Calculated properties

Experimentally, ScB2 (P6/mmm) has a Young's modulus of 480 GPa (experiment quoted from Levchenko et al.). Calculations on AlB2-type ScB2 in P6/mmm, #191 with DFT-PBEsol yield a polycrystalline shear modulus G of 205 GPa, an isotropic Young's modulus of 458 GPa, an effective isotropic Poisson ratio of 0.120, a c11 of 517 GPa, a c12 of 51.0 GPa and a c13 of 73.6 GPa. Calculations on BaFe12O19 in P63/mmc with DFT (r2SCAN) yield a cohesive energy (Ec) of 5.29 eV/atom. When CeS (Fm-3m) is measured, the formation enthalpy is -459.4 kJ/mol, or -2.381 eV/atom (298 K). With SCAN, we obtain for rock-salt CeS a heat of formation of -2.31 eV/atom. Calculations on TiMn2 in P6_3/mmc, #194 with DFT (r2SCAN) yield a cohesive energy (Ec) of 3.84 eV/atom.